- W2S3Se (Cm): vdW-DF-cx computed smallest direct gap 1.539 eV
- Rh3Pt7 (P3m1, no. 156): GGA-PBEsol formation energy 0.06 eV per atom
- SnPbCa2O6 (I4/m, no. 87), under 6 GPa: r²SCAN electron effective mass 0.29 electron masses
- W (Fm-3m): GGA-PBEsol (remark: doubtful: the cell is unstable against strain in DFT) elastic constant C11 88.47 GPa, elastic constant C12 409.0 GPa, elastic constant C44 -133.1 GPa
- Sr2NCl (R-3m, no. 166): PET-MAD-S 1.6 (machine-learned potential) volume 23.2 Å³ per atom; vs expt.: volume 22.81 Å³/atom (diffraction)
- Ir3VZr2Si3 (Amm2, no. 38): PET-OMat-S (machine-learned potential) bulk modulus 198 GPa
- phenacite-type Ge3N4, biaxial ε_∥ = +3%, (0001) plane: r2SCAN+D3(BJ) (remark: without LO-TO splitting) highest zone-center phonon 870 cm⁻¹; vs expt.: unstrained Ge3N4 (Fd-3m): highest zone-centre phonon 856 cm⁻¹ (powder, Raman spectroscopy)
- Zr3HfO8 (P-4m2, no. 115), biaxial ε_∥ = +1.5%, (001) plane: GW (G0W0@PBEsol) computed band gap 5.45 eV
- Nb3CN2 (P-6m2): PET-OMat-S (machine-learned potential) volume 11.3 Å³ per atom
- Cd2BaS3 (Cmmm, no. 65), under 2 GPa: DFT-LDA density of states within about 0.2 eV of the Fermi level 0.146 states/eV per atom
- BaFeCoAs2 (I-4m2), -1.2% biaxial strain in the (100) plane: GGA-PBE lattice constant c 12.75 Å, density 6.840 g/cm³, mean distance to the nearest neighbour 2.524 Å, shortest distance from As to its first shell of neighbours 2.310 Å, longest distance from As to its first shell of neighbours 2.328 Å, strain normal to the (100) plane 0.749 %
- AlSnCoRu (P4mm, no. 99): MACE-MPA-0 (machine-learned potential) bulk modulus 173 GPa